Relaxed structures from a DFT study of Fe on Zr's site in Pb2ZrTiO6 (R3m)

They can include metastable forms and reference structures, such as a clean host or a free molecule. Learned potentials proposed many of the starting structures, and made any amorphous part.

A periodic cell (FeO36Pb12Ti6Zr5, charge +1, atomic moments summing to 2.8 μB), relaxed in r2SCAN with forces of up to 0.10 eV/Å left:
60
Lattice="5.7339 -6.621 -4.7477 -2.867 8.2762 -4.7477 5.7339 6.621 4.7477" pbc="T T T"
O 4.233 2.47 -7.71
Ti 2.907 1.67 -6.234
Pb 6.002 3.471 -5.416
O 4.251 0.788 -5.274
O 4.323 5.692 -5.325
O 7.056 5.696 -5.295
O 5.645 -1.719 -5.207
O 2.785 3.257 -5.229
O 1.35 5.75 -5.214
Pb 0.247 3.487 -4.959
Pb 3.141 -1.563 -4.928
Zr 5.858 0.072 -3.906
Zr 2.988 5.034 -3.903
O 8.494 6.705 -2.871
O 1.132 9.094 -2.943
O 7.187 -1.006 -2.801
O 4.198 -0.85 -2.832
O 1.338 4.069 -2.833
O 7.108 4.133 -2.774
O 2.726 6.742 -2.817
O 7.122 9.013 -2.761
O 4.117 9.098 -2.841
O 5.593 1.672 -2.661
O 4.241 4.028 -2.653
Pb 6.066 6.805 -2.654
Pb 5.995 -3.219 -2.639
Pb 8.938 1.838 -2.612
Pb 0.209 6.815 -2.637
Pb 3.074 1.768 -2.515
Ti 5.886 3.403 -1.671
Ti 2.962 -1.604 -1.539
Ti 8.628 -1.502 -1.491
Ti 0.091 3.365 -1.543
Ti 3.026 8.226 -1.491
O 1.382 7.495 -0.576
O 1.369 2.391 -0.453
O 9.971 2.5 -0.54
O 7.195 7.392 -0.548
O 4.272 7.455 -0.469
O 2.722 9.885 -0.535
O 4.302 12.395 -0.55
O 2.736 0.006 -0.433
O 8.556 -0.048 -0.441
O 4.021 2.322 -0.356
O 7.002 2.43 -0.436
O 5.592 4.849 -0.418
Pb 0.236 0.129 -0.22
Pb 5.697 0.35 -0.169
Pb 3.14 4.752 -0.165
Fe 2.773 1.607 0.771
Zr 8.635 1.726 0.844
Zr 5.812 6.608 0.843
Zr 2.953 11.626 0.762
O 2.698 3.085 1.785
O 4.181 5.675 1.906
O 4.311 10.642 1.929
O 8.52 3.407 1.959
O 7.169 5.703 1.992
O 5.621 8.289 1.984
Pb 5.97 3.446 2.098

A periodic cell (FeO36Pb12Ti6Zr5, charge -1, atomic moments summing to 4.8 μB), relaxed in r2SCAN with forces of up to 0.15 eV/Å left:
60
Lattice="5.7339 -6.621 -4.7477 -2.867 8.2762 -4.7477 5.7339 6.621 4.7477" pbc="T T T"
O 4.223 2.377 -7.621
Ti 2.883 1.679 -6.23
O 5.775 -1.67 -5.298
O 4.279 0.814 -5.297
O 2.836 3.31 -5.3
O 7.118 5.742 -5.31
O 1.433 5.785 -5.299
O 4.301 5.761 -5.322
Pb 5.727 -6.554 -4.756
Pb 0.101 3.315 -4.756
Pb 5.801 3.343 -4.816
Zr 5.748 0.006 -3.891
Zr 2.897 5.001 -3.863
Zr 8.642 4.98 -3.916
O 7.266 -0.929 -2.884
O 5.812 1.746 -2.859
O 1.371 4.078 -2.869
O 7.122 4.074 -2.883
O 8.491 6.708 -2.865
O 1.411 9.098 -2.92
O 7.221 9.057 -2.863
O 4.285 -0.897 -2.84
O 4.405 4.106 -2.843
O 2.772 6.74 -2.846
O 4.17 9.071 -2.839
Pb 8.54 1.774 -2.452
Pb 5.897 6.643 -2.453
Pb 0.088 6.821 -2.492
Pb 5.666 -3.24 -2.448
Pb 2.812 1.644 -2.338
Ti 2.819 -1.668 -1.498
Ti 8.568 -1.609 -1.482
Ti -0.006 3.318 -1.481
Ti 5.716 3.337 -1.523
Ti 2.925 8.247 -1.496
O 7.22 2.518 -0.577
O 5.802 4.983 -0.569
O 1.397 7.494 -0.585
O 7.153 7.468 -0.56
O 2.781 9.928 -0.574
O 2.917 0.01 -0.547
O 8.623 -0.01 -0.546
O 1.467 2.479 -0.524
O 4.378 2.477 -0.543
O 10.068 2.469 -0.533
O 4.294 7.47 -0.524
O 4.34 12.447 -0.49
Pb 5.45 0.133 -0.09
Pb 2.796 4.776 -0.02
Pb 8.596 4.976 -0.019
Fe 2.735 1.628 0.93
Zr 8.541 1.657 0.89
Zr 5.709 6.591 0.905
O 2.919 3.316 1.839
O 8.647 3.419 1.883
O 4.243 5.668 1.902
O 7.304 5.786 1.886
O 5.788 8.351 1.907
O 4.358 10.639 1.89
Pb 5.371 3.156 2.188

A periodic cell (FeO36Pb12Ti6Zr5, charge +2, net moment 2 μB), relaxed in HSE06 with forces of up to 0.14 eV/Å left:
60
Lattice="5.7339 -6.621 -4.7477 -2.867 8.2762 -4.7477 5.7339 6.621 4.7477" pbc="T T T"
O 4.459 2.498 -7.898
Ti 2.728 1.6 -6.164
O 4.3 0.866 -5.371
O 7.1 5.694 -5.355
O 5.775 -1.697 -5.297
O 2.877 3.315 -5.32
O 4.321 5.796 -5.324
O 1.47 5.867 -5.315
Pb 5.697 -6.462 -4.802
Pb 5.686 3.319 -4.764
Pb 2.946 -1.648 -4.728
Zr 5.8 0.021 -3.874
Zr 2.832 4.972 -3.877
Zr 8.624 5.043 -3.902
O 1.293 9.21 -3.119
O 7.315 -0.931 -2.874
O 4.282 -0.822 -2.894
O 5.763 1.779 -2.855
O 1.336 4.053 -2.876
O 7.113 4.152 -2.855
O 2.804 6.778 -2.872
O 8.575 6.781 -2.876
O 7.324 9.148 -2.858
O 4.407 4.202 -2.847
O 4.098 9.14 -2.827
Pb 2.818 1.533 -2.466
Pb 5.769 6.317 -2.477
Pb -0.015 6.843 -2.463
Pb 5.713 -3.326 -2.426
Pb 8.65 1.932 -2.418
Pb 2.283 11.273 -2.417
Ti 2.812 -1.745 -1.506
Ti 5.73 3.247 -1.461
Ti 0.006 3.35 -1.473
Ti 2.988 8.135 -1.462
Ti 8.519 -1.498 -1.428
O 2.966 0.13 -0.564
O 1.516 2.422 -0.557
O 5.76 4.963 -0.562
O 1.402 7.508 -0.631
O 2.775 9.941 -0.631
O 8.647 -0.004 -0.481
O 4.322 2.5 -0.548
O 7.202 2.508 -0.542
O 10.072 2.487 -0.535
O 4.26 7.41 -0.474
O 7.17 7.451 -0.481
O 4.38 12.467 -0.466
Pb 5.507 -0.013 -0.137
Pb 2.85 4.766 -0.079
Pb 5.745 9.852 0.057
Fe 2.804 1.597 0.667
Zr 8.525 1.65 0.968
Zr 5.712 6.497 0.959
O 2.899 3.1 1.626
O 8.652 3.437 1.932
O 4.256 5.456 1.895
O 7.321 5.798 1.932
O 5.705 8.286 1.902
O 4.323 10.63 1.9

A periodic cell (FeO36Pb12Ti6Zr5, charge +1, net moment 3 μB), relaxed in HSE06 with forces of up to 0.13 eV/Å left:
60
Lattice="5.7339 -6.621 -4.7477 -2.867 8.2762 -4.7477 5.7339 6.621 4.7477" pbc="T T T"
O 4.511 2.522 -7.861
O 1.62 2.503 -7.593
Ti 2.707 1.585 -6.158
O 4.293 0.885 -5.359
O 5.652 -1.666 -5.284
O 2.929 3.317 -5.326
O 7.123 5.739 -5.321
O 4.35 5.768 -5.336
O 1.458 5.913 -5.284
Pb 3.088 -1.689 -4.786
Pb 5.626 3.315 -4.799
Zr 5.847 -0.003 -3.871
Zr 2.779 4.958 -3.903
Zr 8.551 5.035 -3.899
O 1.363 9.213 -3.122
O 4.219 -0.759 -2.897
O 1.288 4.086 -2.857
O 4.375 4.224 -2.88
O 2.883 6.764 -2.883
O 8.65 6.778 -2.855
O 7.258 -0.966 -2.836
O 5.665 1.77 -2.847
O 7.074 4.127 -2.794
O 4.178 9.11 -2.806
Pb 6 -3.402 -2.495
Pb 3.012 1.504 -2.465
Pb 5.563 6.347 -2.487
Pb -0.086 6.83 -2.465
Pb 2.624 11.392 -2.496
Pb 8.782 1.883 -2.445
Ti 2.84 -1.778 -1.534
Ti 0.073 3.326 -1.464
Ti 5.801 3.26 -1.478
Ti 8.602 -1.504 -1.417
Ti 2.971 8.2 -1.418
O 4.203 2.516 -0.559
O 1.4 7.504 -0.616
O 2.84 9.914 -0.57
O 8.625 -0.003 -0.464
O 2.932 0.175 -0.539
O 1.397 2.473 -0.523
O 7.113 2.501 -0.491
O 9.983 2.535 -0.529
O 5.641 4.958 -0.543
O 4.267 7.439 -0.481
O 7.158 7.456 -0.454
O 4.373 12.448 -0.466
Pb 5.597 -0.052 -0.09
Pb 2.983 4.748 -0.073
Pb 0.15 0.115 -0.048
Pb 5.621 9.91 0.048
Fe 2.92 1.619 0.701
Zr 8.608 1.626 0.964
Zr 5.748 6.522 0.965
O 2.871 3.126 1.642
O 8.635 3.433 1.939
O 4.201 5.601 1.904
O 5.597 8.32 1.923
O 4.27 10.64 1.874
O 7.252 5.787 2

A periodic cell (FeO36Pb12Ti6Zr5, net moment 4 μB), relaxed in HSE06 with forces of up to 0.10 eV/Å left:
60
Lattice="5.7339 -6.621 -4.7477 -2.867 8.2762 -4.7477 5.7339 6.621 4.7477" pbc="T T T"
O 4.515 2.542 -7.797
O 1.672 2.524 -7.624
Ti 2.73 1.596 -6.177
O 7.135 5.715 -5.354
O 5.591 -1.623 -5.31
O 4.287 0.885 -5.333
O 2.951 3.312 -5.338
O 4.376 5.731 -5.344
O 1.452 5.91 -5.284
Pb 3.038 -1.675 -4.77
Pb 5.593 3.344 -4.772
Zr 5.809 -0.003 -3.852
Zr 2.758 4.922 -3.914
Zr 8.515 5.071 -3.892
O 7.247 -0.995 -2.855
O 4.187 -0.763 -2.875
O 1.26 4.115 -2.875
O 4.353 4.153 -2.872
O 2.961 6.698 -2.89
O 1.646 9.101 -2.905
O 5.654 1.746 -2.824
O 7.091 4.074 -2.803
O 8.695 6.782 -2.842
O 4.346 9.035 -2.785
Pb 6.076 -3.458 -2.534
Pb 8.702 1.919 -2.479
Pb 5.414 6.53 -2.467
Pb 2.988 1.508 -2.409
Pb -0.132 6.76 -2.448
Ti 2.86 -1.774 -1.526
Ti 5.785 3.288 -1.47
Ti 0.012 3.358 -1.525
Ti 2.836 8.268 -1.476
Ti 8.607 -1.528 -1.438
O 1.277 2.5 -0.596
O 9.93 2.577 -0.58
O 4.266 7.424 -0.55
O 1.421 7.476 -0.569
O 8.632 -0.026 -0.49
O 2.951 0.142 -0.471
O 4.235 2.481 -0.501
O 7.101 2.492 -0.488
O 5.64 4.939 -0.535
O 7.161 7.472 -0.484
O 2.925 9.911 -0.543
O 4.371 12.457 -0.473
Pb 0.251 0.175 -0.07
Pb 2.959 4.76 -0.056
Pb 5.635 -0.047 -0.037
Pb 5.514 9.872 -0.047
Fe 3.016 1.583 0.775
Zr 8.65 1.638 0.929
Zr 5.721 6.557 0.936
O 2.911 3.129 1.692
O 4.25 10.672 1.834
O 8.622 3.447 1.927
O 4.195 5.596 1.875
O 5.541 8.35 1.872
O 7.232 5.837 2.011
Pb 5.503 3.137 2.236

A periodic cell (FeO36Pb12Ti6Zr5, charge -1, net moment 5 μB), relaxed in HSE06:
60
Lattice="5.7339 -6.621 -4.7477 -2.867 8.2762 -4.7477 5.7339 6.621 4.7477" pbc="T T T"
O 4.344 2.471 -7.685
Ti 2.787 1.618 -6.212
O 5.656 -1.665 -5.295
O 4.321 0.87 -5.332
O 2.95 3.303 -5.326
O 1.401 5.833 -5.267
O 4.348 5.756 -5.319
O 7.158 5.774 -5.326
Pb 5.642 3.309 -4.761
Pb 2.902 -1.663 -4.73
Zr 5.76 -0.015 -3.864
Zr 2.792 4.934 -3.91
Zr 8.537 5.04 -3.872
O 7.217 -0.935 -2.857
O 4.156 -0.823 -2.882
O 5.659 1.744 -2.856
O 1.305 4.07 -2.874
O 4.373 4.134 -2.887
O 7.093 4.058 -2.854
O 2.982 6.687 -2.891
O 1.523 8.979 -2.891
O 4.245 9.059 -2.885
O 8.697 6.738 -2.841
O 7.317 9.084 -2.84
Pb 6.109 -3.464 -2.537
Pb 5.459 6.523 -2.476
Pb -0.096 6.876 -2.466
Pb 8.683 1.832 -2.448
Pb 2.921 1.612 -2.323
Ti 2.926 -1.679 -1.485
Ti 8.622 -1.599 -1.466
Ti 5.742 3.279 -1.476
Ti 0.01 3.369 -1.5
Ti 2.834 8.301 -1.473
O 2.809 -0.011 -0.577
O 1.324 2.481 -0.578
O 9.97 2.515 -0.589
O 5.659 4.949 -0.588
O 1.434 7.473 -0.554
O 4.297 7.466 -0.591
O 2.904 9.911 -0.567
O 4.313 12.389 -0.567
O 8.579 -0.026 -0.544
O 4.264 2.479 -0.546
O 7.114 2.482 -0.543
O 7.21 7.45 -0.503
Pb 5.758 0.035 0.017
Pb 0.276 0.158 -0.049
Pb 2.904 4.787 0.015
Pb 5.595 9.931 -0.012
Fe 3.018 1.633 0.936
Zr 8.676 1.636 0.905
Zr 5.707 6.611 0.873
O 2.803 3.317 1.823
O 4.301 10.656 1.833
O 8.564 3.407 1.873
O 4.196 5.669 1.857
O 7.164 5.692 1.885
O 5.616 8.345 1.869
Pb 5.823 3.398 2.315

A periodic cell (FeO36Pb12Ti6Zr5, charge -2, net moment 4 μB), relaxed in HSE06 with forces of up to 0.10 eV/Å left:
60
Lattice="5.7339 -6.621 -4.7477 -2.867 8.2762 -4.7477 5.7339 6.621 4.7477" pbc="T T T"
O 4.196 2.379 -7.58
Ti 2.848 1.655 -6.227
O 4.286 0.83 -5.306
O 2.864 3.304 -5.302
O 4.333 5.731 -5.327
O 7.142 5.728 -5.342
O 1.447 5.834 -5.287
O 5.681 -1.709 -5.245
Pb 2.924 -1.615 -4.723
Pb 5.722 3.383 -4.733
Zr 5.772 -0.002 -3.878
Zr 2.825 4.956 -3.866
Zr 8.612 5.044 -3.916
O 7.235 -0.942 -2.858
O 4.203 -0.779 -2.874
O 5.721 1.752 -2.88
O 1.311 4.091 -2.867
O 4.405 4.131 -2.889
O 7.126 4.052 -2.919
O 2.93 6.705 -2.885
O 8.578 6.707 -2.85
O 4.233 9.072 -2.872
O 7.245 9.078 -2.867
O 1.543 8.989 -2.846
Pb 6.032 -3.422 -2.47
Pb 8.66 1.901 -2.462
Pb -0.033 7.037 -2.513
Pb 5.673 6.62 -2.415
Pb 2.903 1.497 -2.347
Ti 2.877 -1.732 -1.478
Ti 8.593 -1.585 -1.469
Ti 5.738 3.297 -1.496
Ti 0.022 3.366 -1.486
Ti 2.866 8.268 -1.486
O 2.883 -0.016 -0.554
O 1.332 2.461 -0.579
O 4.384 2.5 -0.57
O 7.195 2.506 -0.587
O 10.009 2.456 -0.596
O 5.735 4.975 -0.592
O 1.44 7.438 -0.565
O 4.314 7.453 -0.584
O 7.163 7.454 -0.56
O 2.864 9.906 -0.583
O 8.596 -0.056 -0.517
O 4.371 12.414 -0.504
Pb 5.626 0.028 0.017
Pb 0.119 0.182 0.008
Pb 2.872 4.802 0.035
Pb 5.699 9.884 0.012
Fe 2.863 1.649 0.793
Zr 8.603 1.678 0.891
Zr 5.729 6.58 0.894
O 2.868 3.343 1.842
O 5.695 8.344 1.838
O 8.639 3.445 1.868
O 4.213 5.673 1.869
O 7.265 5.795 1.891
O 4.294 10.614 1.852
Pb 5.37 3.112 2.227

A periodic cell (FeO36Pb12Ti6Zr5, charge -3, net moment 3 μB), relaxed in HSE06 with forces of up to 0.15 eV/Å left:
60
Lattice="5.7339 -6.621 -4.7477 -2.867 8.2762 -4.7477 5.7339 6.621 4.7477" pbc="T T T"
O 4.252 2.311 -7.586
Ti 2.815 1.661 -6.231
O 4.31 0.84 -5.306
O 2.899 3.31 -5.304
O 4.396 5.706 -5.312
O 7.179 5.744 -5.342
O 1.616 5.858 -5.286
O 5.656 -1.715 -5.25
Pb 5.68 3.374 -4.758
Pb 2.883 -1.661 -4.739
Zr 5.76 0.005 -3.904
Zr 8.588 5.056 -3.897
Zr 2.799 4.931 -3.845
O 7.214 -0.971 -2.856
O 4.218 -0.809 -2.875
O 5.701 1.73 -2.867
O 7.126 4.008 -2.929
O 1.301 4.089 -2.857
O 4.43 4.135 -2.896
O 3.003 6.684 -2.866
O 7.303 9.08 -2.887
O 8.62 6.685 -2.797
O 1.575 8.967 -2.819
O 4.299 9.049 -2.811
Pb 8.65 1.867 -2.477
Pb 5.503 6.645 -2.474
Pb -0.144 7.015 -2.535
Pb 5.78 -3.282 -2.379
Pb 2.92 1.539 -2.281
Ti 2.819 -1.714 -1.547
Ti 8.588 -1.622 -1.484
Ti 5.758 3.311 -1.503
Ti 0 3.361 -1.485
Ti 2.823 8.288 -1.501
O 10.025 2.43 -0.62
O 1.328 2.457 -0.58
O 4.382 2.545 -0.58
O 7.213 2.515 -0.591
O 5.758 4.975 -0.607
O 4.328 7.452 -0.589
O 2.883 9.903 -0.574
O 8.619 -0.065 -0.544
O 2.984 0.08 -0.486
O 1.463 7.433 -0.536
O 7.183 7.489 -0.542
O 4.346 12.365 -0.47
Pb 5.452 -0.047 -0.05
Pb 0.159 0.239 0.003
Pb 5.614 9.905 -0.007
Pb 2.878 4.793 0.054
Zr 8.585 1.616 0.86
Fe 2.875 1.682 0.86
Zr 5.721 6.612 0.855
O 8.698 3.383 1.806
O 4.219 5.698 1.848
O 5.678 8.357 1.829
O 2.983 3.372 1.863
O 7.232 5.78 1.855
O 4.285 10.602 1.857
Pb 5.44 3.198 2.258

A periodic cell (FeO36Pb12Ti6Zr5, charge -4), relaxed in HSE06 with forces of up to 0.12 eV/Å left:
60
Lattice="5.7339 -6.621 -4.7477 -2.867 8.2762 -4.7477 5.7339 6.621 4.7477" pbc="T T T"
O 4.124 2.862 -7.085
Ti 2.902 1.808 -6.203
O 4.225 0.809 -5.325
O 4.27 5.725 -5.329
O 7.054 5.759 -5.293
O 5.673 -1.806 -5.179
O 1.406 5.856 -5.244
O 2.595 3.243 -5.05
Pb 3.145 -1.765 -4.881
Pb 0.162 3.134 -4.789
Pb 5.761 3.387 -4.801
Zr 5.799 0.021 -3.965
Fe -0.446 9.318 -3.936
Zr 2.825 4.996 -3.84
O 4.228 -0.888 -2.979
O 1.34 9.039 -2.975
O 5.649 1.757 -2.87
O 4.383 4.17 -2.924
O 7.077 4.164 -2.915
O 8.524 6.691 -2.862
O 2.814 6.766 -2.864
O 4.119 9.142 -2.853
O 7.191 -0.839 -2.847
Pb -0.179 6.927 -2.788
O 7.162 9.049 -2.775
O 1.345 4.043 -2.741
Pb 6.123 -3.31 -2.641
Pb 6.061 6.599 -2.483
Pb 8.833 1.583 -2.448
Pb 3.087 1.674 -2.344
Ti 2.949 -1.714 -1.608
Ti 8.587 -1.638 -1.47
Ti 0.08 3.269 -1.467
Ti 5.837 3.339 -1.533
Ti 2.896 8.181 -1.492
O 3.2 0.049 -0.776
O 8.536 0.008 -0.554
O 7.146 2.533 -0.557
O 9.941 2.495 -0.566
O 4.366 2.699 -0.616
O 5.762 5.024 -0.59
O 1.408 7.509 -0.555
O 2.733 9.956 -0.628
O 1.271 2.302 -0.455
O 4.221 7.504 -0.511
O 7.053 7.501 -0.533
O 4.383 12.561 -0.435
Pb 0.296 -0.151 -0.137
Pb 5.503 0.025 -0.063
Pb 2.985 4.747 -0.013
Zr 2.965 11.538 0.762
Zr 8.586 1.618 0.897
Zr 5.822 6.528 0.898
O 8.629 3.425 1.862
O 2.822 3.528 1.889
O 4.172 5.792 1.854
O 5.644 8.345 1.866
O 4.292 10.651 1.909
Pb 5.171 2.861 2.011
O 7.253 5.799 1.991

A periodic cell (FeO36Pb12Ti6Zr5, charge -4, net moment 4 μB), relaxed in HSE06 with forces of up to 0.12 eV/Å left:
60
Lattice="5.7339 -6.621 -4.7477 -2.867 8.2762 -4.7477 5.7339 6.621 4.7477" pbc="T T T"
O 4.022 2.773 -7.236
Ti 2.856 1.731 -6.207
O 5.614 -1.722 -5.256
O 4.269 0.84 -5.348
O 4.311 5.66 -5.341
O 1.495 5.844 -5.287
O 7.089 5.778 -5.303
O 2.613 3.24 -5.097
Pb 3.073 -1.769 -4.839
Pb 0.127 3.195 -4.81
Pb 5.712 3.404 -4.76
Zr 8.674 4.949 -3.959
Zr 5.81 0.015 -3.934
Zr 2.821 4.992 -3.864
Fe -0.302 9.522 -3.809
O 4.211 -0.797 -2.994
O 7.167 -0.941 -2.853
O 5.709 1.768 -2.893
O 4.353 4.128 -2.905
O 7.021 4.2 -2.907
O 2.797 6.753 -2.873
O 8.535 6.75 -2.85
O 1.531 9.106 -2.89
O 1.256 4.147 -2.843
O 4.171 9.111 -2.844
O 7.102 9.011 -2.74
Pb -0.057 6.83 -2.564
Pb 2.476 11.191 -2.63
Pb 5.988 -3.285 -2.519
Pb 8.819 1.608 -2.458
Pb 5.968 6.626 -2.455
Pb 3.035 1.614 -2.342
Ti 2.945 -1.696 -1.62
Ti 8.621 -1.658 -1.508
Ti 0.027 3.326 -1.511
Ti 5.832 3.328 -1.532
Ti 2.899 8.198 -1.515
O 8.56 -0.032 -0.593
O 3.141 0.128 -0.627
O 1.372 2.515 -0.59
O 7.177 2.51 -0.608
O 9.996 2.451 -0.599
O 4.381 2.637 -0.604
O 5.75 4.993 -0.563
O 1.389 7.471 -0.621
O 2.777 9.943 -0.58
O 4.256 7.492 -0.548
O 7.076 7.452 -0.527
O 4.282 12.556 -0.37
Pb 0.353 -0.179 -0.131
Pb 5.475 0.047 -0.07
Pb 2.954 4.56 -0.048
Zr 8.599 1.592 0.874
Zr 5.766 6.533 0.886
O 8.599 3.392 1.753
O 5.629 8.364 1.834
O 2.867 3.394 1.87
O 4.16 5.764 1.877
O 4.258 10.651 1.928
O 7.221 5.848 2.008

A periodic cell (FeO36Pb12Ti6Zr5, charge -4, net moment 4 μB), relaxed in HSE06 with forces of up to 0.12 eV/Å left:
60
Lattice="5.7339 -6.621 -4.7477 -2.867 8.2762 -4.7477 5.7339 6.621 4.7477" pbc="T T T"
O 4.208 2.412 -7.606
Pb 3.167 4.772 -7.188
Ti 2.799 1.613 -6.273
O 4.426 0.816 -5.279
O 2.974 3.398 -5.268
O 4.35 5.77 -5.315
O 7.146 5.763 -5.335
O 1.46 5.861 -5.275
O 5.742 -1.743 -5.219
Pb 2.849 -1.564 -4.722
Pb 5.66 3.327 -4.734
Pb 2.718 8.287 -4.728
Zr 8.602 5.008 -3.954
Zr 5.743 0.006 -3.88
Zr 2.796 4.918 -3.883
O 7.262 -0.923 -2.851
O 4.201 -0.797 -2.867
O 5.765 1.763 -2.862
O 7.165 4.036 -2.902
O 4.448 4.156 -2.866
O 3.018 6.685 -2.926
O 8.658 6.691 -2.903
O 1.51 9.045 -2.884
O 4.247 9.084 -2.888
O 7.225 9.125 -2.9
O 1.327 4.095 -2.839
Pb 8.565 1.919 -2.474
Pb -0.099 7.055 -2.481
Pb 2.489 11.323 -2.507
Pb 2.737 1.464 -2.396
Pb 5.578 6.607 -2.41
Ti 2.885 -1.728 -1.48
Ti 8.581 -1.573 -1.466
Ti 5.693 3.3 -1.499
Ti 0.002 3.363 -1.488
Ti 2.844 8.22 -1.535
O 2.88 0 -0.589
O 1.347 2.445 -0.605
O 4.388 2.511 -0.564
O 7.204 2.509 -0.609
O 10.011 2.465 -0.615
O 5.784 4.949 -0.565
O 2.94 10.012 -0.571
O 8.592 -0.028 -0.526
O 1.458 7.382 -0.521
O 7.204 7.385 -0.479
O 4.459 7.461 -0.538
O 4.397 12.439 -0.499
Pb 0.085 0.142 0.036
Pb 5.592 9.812 -0.014
Pb 2.79 4.832 0.063
Fe 2.857 1.667 0.757
Zr 8.585 1.705 0.857
Zr 5.692 6.573 0.887
O 2.842 3.358 1.854
O 8.608 3.461 1.864
O 4.203 5.679 1.884
O 7.294 5.816 1.901
O 5.767 8.337 1.862
O 4.334 10.607 1.856

A periodic cell (FeO36Pb12Ti6Zr5, charge +2, net moment 2 μB), relaxed in DD-RSH-CAM with forces of up to 0.17 eV/Å left:
60
Lattice="5.7339 -6.621 -4.7477 -2.867 8.2762 -4.7477 5.7339 6.621 4.7477" pbc="T T T"
O 4.373 2.412 -7.689
Pb 2.658 4.892 -7.167
Ti 2.8 1.569 -6.184
O 2.889 3.302 -5.357
O 7.126 5.757 -5.369
O 5.747 -1.646 -5.347
O 4.247 0.813 -5.305
O 1.435 5.815 -5.35
O 4.293 5.892 -5.269
Pb 5.764 3.298 -4.795
Pb 2.834 8.107 -4.81
Pb 2.926 -1.683 -4.749
Zr 5.769 -0.004 -3.857
Zr 2.867 4.928 -3.883
Zr 8.592 4.998 -3.873
O 4.223 -0.857 -2.883
O 7.285 -0.916 -2.879
O 5.7 1.76 -2.867
O 1.313 4.105 -2.894
O 4.387 4.137 -2.855
O 7.078 4.118 -2.877
O 2.779 6.725 -2.893
O 8.578 6.778 -2.893
O 4.121 9.073 -2.855
O 7.301 9.149 -2.894
O 1.428 9.197 -2.925
Pb 2.931 1.577 -2.49
Pb 8.634 1.853 -2.404
Pb 5.712 6.391 -2.429
Pb 0.05 6.518 -2.368
Ti 2.842 -1.632 -1.494
Ti 8.55 -1.57 -1.457
Ti 0.04 3.274 -1.472
Ti 5.705 3.251 -1.471
Ti 2.939 8.258 -1.449
O 2.904 0.013 -0.597
O 1.434 2.47 -0.566
O 4.28 2.486 -0.561
O 7.17 2.5 -0.575
O 10.052 2.508 -0.569
O 5.705 4.949 -0.581
O 1.394 7.487 -0.622
O 4.298 12.409 -0.597
O 8.646 0 -0.532
O 4.241 7.395 -0.534
O 7.163 7.44 -0.533
O 2.857 9.903 -0.546
Pb 11.328 0.045 -0.032
Pb 2.933 4.992 -0.042
Pb 5.699 9.922 0.047
Fe 2.857 1.648 0.556
Zr 8.529 1.632 0.917
Zr 5.73 6.59 0.913
O 2.75 3.272 1.838
O 8.653 3.398 1.876
O 4.236 5.63 1.864
O 7.253 5.719 1.889
O 5.715 8.357 1.884
O 4.336 10.698 1.874
Pb 5.75 3.369 2.382

A periodic cell (FeO36Pb12Ti6Zr5, charge -1, net moment 5 μB), relaxed in DD-RSH-CAM with forces of up to 0.13 eV/Å left:
60
Lattice="5.7339 -6.621 -4.7477 -2.867 8.2762 -4.7477 5.7339 6.621 4.7477" pbc="T T T"
O 4.353 2.473 -7.701
Ti 2.783 1.615 -6.212
O 5.671 -1.673 -5.292
O 4.317 0.863 -5.337
O 2.945 3.3 -5.332
O 1.393 5.835 -5.264
O 4.351 5.758 -5.333
O 7.163 5.775 -5.333
Pb 2.902 -1.661 -4.705
Pb 5.639 3.309 -4.737
Pb 2.903 8.308 -4.71
Zr 5.762 -0.019 -3.858
Zr 2.784 4.93 -3.911
Zr 8.535 5.044 -3.861
O 7.228 -0.925 -2.867
O 4.162 -0.825 -2.883
O 5.659 1.744 -2.864
O 1.302 4.063 -2.88
O 4.363 4.124 -2.896
O 7.085 4.06 -2.861
O 2.979 6.682 -2.905
O 1.535 8.976 -2.9
O 4.251 9.056 -2.893
O 8.688 6.743 -2.846
O 7.322 9.082 -2.844
Pb 6.128 -3.464 -2.507
Pb 5.443 6.518 -2.46
Pb 8.677 1.824 -2.418
Pb -0.096 6.877 -2.436
Pb 2.916 1.611 -2.313
Ti 2.929 -1.678 -1.484
Ti 8.627 -1.596 -1.466
Ti 5.741 3.278 -1.477
Ti 0.012 3.37 -1.501
Ti 2.825 8.306 -1.481
O 2.818 -0.005 -0.582
O 1.331 2.474 -0.596
O 4.264 2.468 -0.553
O 7.117 2.49 -0.555
O 9.977 2.51 -0.592
O 5.653 4.946 -0.594
O 1.426 7.477 -0.566
O 4.286 7.461 -0.601
O 2.902 9.91 -0.575
O 4.307 12.4 -0.578
O 8.589 -0.026 -0.548
O 7.201 7.457 -0.512
Pb 0.271 0.154 -0.027
Pb 2.9 4.8 0.033
Pb 5.59 9.933 0.012
Fe 3.024 1.634 0.917
Zr 8.682 1.637 0.915
Zr 5.703 6.612 0.872
O 2.805 3.323 1.806
O 4.297 10.658 1.835
O 8.564 3.411 1.871
O 4.2 5.67 1.857
O 7.168 5.702 1.868
O 5.613 8.346 1.853
Pb 5.817 3.396 2.344
